Simulation summary

Within PBEsol+U, SmRu₂Si₂ (I4/mmm, tetragonal) is found to have an atomic volume of 16.7 Å^3/atom.

Al3B3N3Sb2P (P31m) was studied in MACE-MPA-0 (machine-learned potential), where its atomic volume equals 13.8 Å^3/atom.

Within DFT (PBEsol), Pb₃Sn₂S₃Se₂ (I4mm, tetragonal) is found to have an atomic volume of 26.0 Å^3/atom.

Within PET-OMat-S (machine-learned potential), MgScHf (P4/nmm) is found to have an atomic volume of 23.0 Å^3/atom.

Within EAM (force field), FePd3Ag (C2/m) (remark: doubtful: the cells may differ in a second way, such as a distortion that only some of them made, so their differences needn't come from the stated change) is found to have an atomic volume of 14.6 Å^3/atom.

Within r2SCAN+D3(BJ), BiSb₃SeTe₅ (Pm, monoclinic) is found to have an atomic volume of 32.4 Å^3/atom.

Ca2GeO4 (Fddd) was studied in optB86b-vdW, where its atomic volume equals 14.1 Å^3/atom. Measurements on Ca2GeO4 (Pnma) find a volume of 14.46 Å³/atom (295 K, diffraction).

Cu₃AuAg₂In₄Sn₂ (Fmm2, orthorhombic) was studied in DFT (LDA), where its atomic volume equals 19.6 Å^3/atom.

Within PET-MAD-S 1.6 (machine-learned potential), IrSb (P6₃/mmc, hexagonal) is found to have an atomic volume of 19.7 Å^3/atom.

Fe₆In₂Sn₃Pb (Imm2, orthorhombic) was studied in DFT (r2SCAN) (remark: not the ground state), where its atomic volume equals 18.6 Å^3/atom.

K₂NaGa₃Te₆ (C2/m, monoclinic) was studied in WC, where its atomic volume equals 29.5 Å^3/atom.

CsCuF3 (I4/mcm) was studied in DFT (r2SCAN), where its atomic volume equals 16.4 Å^3/atom.